Simulation summary

Crystal  Symmetry  System  measured  Theory  Theoretical band gap E_g [eV]
A-type yttrium sesquioxide  -  +1.5% [11-20]/[0001] shear strain  unstrained Y2O3 (Ia-3): band gap 5.6 eV (approximate value)  HSE06@PBE  6.0
cubic strontium titanium trioxide  -  +1% biaxial strain in (001), no Poisson relaxation  unstrained SrTiO3 (cubic perovskite, Pm-3m): band gap 3.2 eV  HSE06  3.2
tetragonal BST 50/50  P4/mmm  -3% biaxial strain in (110), no Poisson relaxation  BaSrTi2O6 (alloy, Pm-3m): band gap 3.46 eV (film, optical absorption edge)  PBE  1.8
trigonal MgCdZn2O4  P3m1  (0001) in-plane biaxial strain of +0.75%  -  PBE0@PBE  2.1
HfSSe  P3m1  -  -  GW (G0W0@LDA)  1.1
MgZn2O3  P3m1  at 16 GPa  MgZn2O3 (alloy, P63mc): band gap 3.99 eV (film, optical transmission)  r2SCAN  2.0
tetragonal GeSi5N8  I-4  -  -  PBEsol  3.6
rhombohedral scandium sesquioxide  R-3c  uniaxially strained by -1% along [1-100]  unstrained Sc2O3 (cubic, Ia-3): band gap 6.0 eV  HSE03  5.8
rhombohedral CrSnTe3  R-3  -  -  r²SCANh  0.5
rhombohedral Hf2CP  R-3m  -  -  LDA  0.0
tetragonal Ca2CdSnF8  P4mm  -  -  LDA  2.0
hexagonal TaW2MoS8  P-6m2  (0001) in-plane biaxial strain of -0.5%  -  r²SCAN+rVV10  0.0
hexagonal gallium monophosphide  -  (10-10) in-plane biaxial strain of -0.8%  GaP (P63mc): band gap 2.19 eV (nanostructure, film, 10 K, photoluminescence excitation)  PBE  1.2
tetragonal Sc2BN3  P4/mmm  -  -  r2SCAN  0.0
rhombohedral InGaO3  R3c  -  InGaO3 (β-Ga2O3 type, C2/m): band gap 3.3 eV (approximate)  r2SCAN  2.4
trigonal HfPd2Te4Se2  P3m1  +1.6% biaxial strain in (0001), no Poisson relaxation  -  PBE+D3(BJ)  0.0